DFT results

Crystal & Space group & Case & Functional & Remark & Highest-frequency Γ mode without LO–TO splitting [cm-1] & experiment \\
\hline
NbP & P-6m2 & - & PET-OMAD-S (machine-learned potential) & without LO-TO splitting & 364 & NbP (non-centrosymmetric body-centred tetragonal (NbAs type), I41md): highest zone-centre phonon = 389.2 cm⁻¹ (single crystal, 300 K, polarized micro-Raman) \\
SSeW & P$\bar{3}$m1 & +1.5% uniaxial strain along [11-20] & optB88-vdW & without LO-TO splitting & 410 & SSeW (Janus 2H-type monolayer, P3m1): highest zone-centre phonon = 423 cm⁻¹ (monolayer, 10 K, Raman) \\
PbSnO3 & Amm2 & +1.5% biaxial strain in the (010) plane & GGA-PBE & without LO-TO splitting & 591 & - \\
Al$_{2}$Bi$_{2}$Ga$_{3}$P$_{3}$ & R3m & - & MACE-MPA-0 (machine-learned potential) & without LO-TO splitting & 417 & - \\
LaLuO$_{6}$Ti$_{2}$ & P4/mmm & - & MACE-MPA-0 (machine-learned potential) & without LO-TO splitting & 680 & - \\
hcp Ru & P63/mmc & - & CHGNet 0.3.0 (machine-learned potential) & without LO-TO splitting & 99 & - \\
GeSi4C4Sn & R3m & - & SevenNet-0 (machine-learned potential) & without LO-TO splitting & 821 & - \\
CsPt$_{2}$Te$_{3}$ & R$\bar{3}$m & - & PET-OMat-S+D3(BJ) (machine-learned potential) & without LO-TO splitting & 186 & - \\
BInNSb & R3m & - & LDA & without LO-TO splitting & 923 & - \\
PtCo$_2$RuSi$_8$ & Pmmm, No. 47 & - & MACE-MPA-0 (machine-learned potential) & without LO-TO splitting & 361 & - \\
ordered ZnS$_{0.4}$Se$_{0.4}$Te$_{0.2}$ & R3m & - & Stillinger-Weber (force field) & without LO-TO splitting & 430 & - \\
Al$_{2}$In$_{3}$N$_{6}$Sc & Cm & - & PET-OMAD-S (machine-learned potential) & without LO-TO splitting & 678 & - \\
chalcopyrite CuInTe$_{2}$ & - & - & GGA-PBE & without LO-TO splitting & 161 & - \\
IrWO5 & Amm2 & - & PET-MAD-S 1.6 (machine-learned potential) & without LO-TO splitting & 913 & - \\
CSi$_{3}$ & R3m & - & GFN1-xTB (tight binding) & doubtful: it relaxed to a cell whose proportions differ from the given one's by over 8%; without LO-TO splitting & 636 & - \\
Ba$_{3}$BiCa$_{3}$InO$_{2}$ & P$\bar{4}$m2 & - & SevenNet-0 (machine-learned potential) & without LO-TO splitting & 320 & - \\